Calculated properties

GaPSe3 [No. 148]
functional: rev-vdW-DF2
E_form: -0.16 eV per atom

Cu4CdZnSn2S8 [P-42m]
functional: GGA-PBEsol
cell length a: 5.452 Å
lattice parameter c: 10.82 Å
mass per unit volume: 4.780 g/cc
average nearest-neighbour interatomic distance: 2.318 Å
shortest Sn nearest-neighbour distance: 2.446 Å
maximum distance from Sn to its first-shell neighbors: 2.446 Å

B2 NiAl [Pm-3m]
functional: GGA-PBE
V/N: 12.1 Å3/atom
observed: volume = 11.96 Å³/atom (diffraction)

La4Mn3FeSi4 [No. 25]
functional: PET-OMat-S (machine-learned potential)
E_form: -0.53 eV per atom

In5YN6 [No. 157]
functional: r²SCAN
remark: doubtful
hole effective mass (harmonic mean over directions): 0.402 m_e

MgMnF4 [No. 65]
functional: LAK
highest spin moment of any atom: 4.617 μ_B

ZrTi3Te4P2, sheet, +3% biaxial strain in its plane
functional: GGA-PBE
E_vac − E_F: 5.09 eV

Ba2ScTaO6 [No. 123]
functional: GGA-PBEsol
E_form: -3.27 eV per atom

Pb2HfZrO6 [No. 123]
functional: GGA-PBEsol
cell length a: 4.129 Å
lattice parameter c: 8.259 Å
mass per unit volume: 9.200 g/cc
average nearest-neighbour interatomic distance: 2.235 Å

HgSO4 [No. 216]
functional: GGA-PBE
V/N: 25.7 Å3/atom
observed: HgSO4 (Pmn21): volume = 12.65 Å³/atom (diffraction)

GaAlAsSb [No. 24]
functional: MS2
V/N: 25.6 Å3/atom

K2FeSe2O6 [No. 166]
functional: PBE+U
V/N: 15.9 Å3/atom

BaCaNb2O6 [No. 123]
functional: SevenNet-l3i5 (machine-learned potential)
polycrystalline shear modulus in the Voigt-Reuss-Hill approximation: 62.17 GPa
Hill-averaged Young's modulus: 166.0 GPa
stiffness matrix element C11: 323.8 GPa
stiffness matrix element C12: 96.15 GPa
stiffness matrix element C13: 87.73 GPa
stiffness matrix element C33: 321.2 GPa

Zn2ScAl3O8 [No. 166], +1.6% biaxial strain in the (0001) plane, other dimensions held
functional: WC
calculated E_gap: 3.46 eV

W2V3C5 [No. 119]
functional: r²SCAN
mass per unit volume: 8.050 g/cc
average nearest-neighbour interatomic distance: 1.973 Å
cell length a: 3.235 Å
lattice parameter c: 22.88 Å
mean distance between the vanadium site and the 4 closest atoms: 1.962 Å

Al2PAs [No. 6]
functional: PBE+D3
calculated direct gap E_g,dir: 1.411 eV

B2NSb [No. 164]
functional: r²SCAN
calculated E_gap: 0.00 eV

KLaZrTiO6 [No. 10], at 1.5 GPa
functional: r²SCAN
calculated direct gap E_g,dir: 2.954 eV

Ti5V3Si8 [Cmmm], +1% uniaxial strain along [001]
functional: r²SCAN
V/N: 13.8 Å3/atom

Hf3CN2 [No. 63]
functional: PET-OMat-S (machine-learned potential)
bulk modulus B: 249 GPa

InGa2AlO6 [No. 146]
functional: HSE06@PBE
calculated E_gap: 4.60 eV

Sr2LaRuO6 [No. 148]
functional: MACE-MPA-0 (machine-learned potential)
remark: not the ground state
polycrystalline shear modulus in the Voigt-Reuss-Hill approximation: 35.24 GPa
Hill-averaged Young's modulus: 95.92 GPa
stiffness matrix element C11: 197.9 GPa
stiffness matrix element C12: 97.98 GPa
stiffness matrix element C13: 73.98 GPa
stiffness matrix element C33: 160.0 GPa

BaLaAl8 [No. 65]
functional: AM05
remark: doubtful
density of electronic states g(E) within roughly 0.2 eV on either side of the Fermi level: 0.394 states/eV per atom

Ba4Bi3 [No. 220]
functional: r²SCAN
E_form: -1.16 eV per atom

TiV2NbO8 [No. 35]
functional: GGA-PBE
net spin moment: 0.25 μB/atom

InAlP2 [No. 160], -2.4% uniaxial strain along [11-20]
functional: r²SCAN
mean transverse normal strain: 0.616 %

SrMgNb2O6 [No. 123]
functional: LDA
E_form: -2.91 eV per atom

ZrN [No. 194]
functional: GGA-PBEsol
density of electronic states g(E) within roughly 0.2 eV on either side of the Fermi level: 0.262 states/eV per atom

BeBrCl [Pbam], -2% uniaxial strain along [001]
functional: HSE06@PBE
calculated E_gap: 6.87 eV

Zn5S4Se [No. 8]
functional: WC
calculated direct gap E_g,dir: 1.947 eV

fcc Ni
functional: GGA-PBE
density of electronic states g(E) within roughly 0.2 eV on either side of the Fermi level: 1.706 states/eV per atom
Fermi velocity averaged over the Fermi surface: 2.815 10⁵ m/s
degree of spin polarisation around E_F: -79.74 %
highest spin moment of any atom: 0.661 μ_B
observed: ordered moment = 0.62 μB (for Ni, neutron scattering)

GeSi11 [No. 8], -1.6% biaxial strain in the (001) plane
functional: Tersoff (force field)
E_strain: 5.852 meV atom⁻¹
average in-plane stress (σ_xx + σ_yy)/2 (tensile > 0): -2.931 GPa